| crystal | symmetry | case | theory | remark | atomic volume [Å3/atom] | experiment |
|---|---|---|---|---|---|---|
| NbCu | R$\bar{3}$m | - | DFT (PBEsol) | - | 15 | - |
| Fe3Co2Pd7 | P-4m2 | - | MACE-MPA-0 (machine-learned potential) | - | 14 | - |
| marcasite-type RuAs$_2$ | - | - | DFT-LDA | - | 17 | volume = 16.61 Å³/atom (diffraction) |
| Fe$_5$Mo$_3$ | Im$\bar{3}$m | +3.6% (111) biaxial strain | SevenNet-l3i5 (machine-learned potential) | - | 13 | - |
| Ni$_2$AsSb | P$\bar{6}$m2 | +1.5% axial strain in the [11$\bar{2}$0] direction | MACE-MPA-0 (machine-learned potential) | - | 16 | - |
| half-Heusler YAuSn | - | - | CHGNet 0.3.0 (machine-learned potential) | - | 26 | YAuSn (P63mc): volume = 22.87 Å³/atom (diffraction) |
| NbZr$_3$Se$_8$ | Pmm2 | - | GFN1-xTB (tight binding) | doubtful: it relaxed to a cell whose proportions differ from the given one's by over 8% | 22 | - |
| MgO | - | +2% axial strain in the [111] direction | rigid-ion Morse (force field) | - | 10 | unstrained MgO (Fm-3m): volume = 9.44 Å³/atom (diffraction) |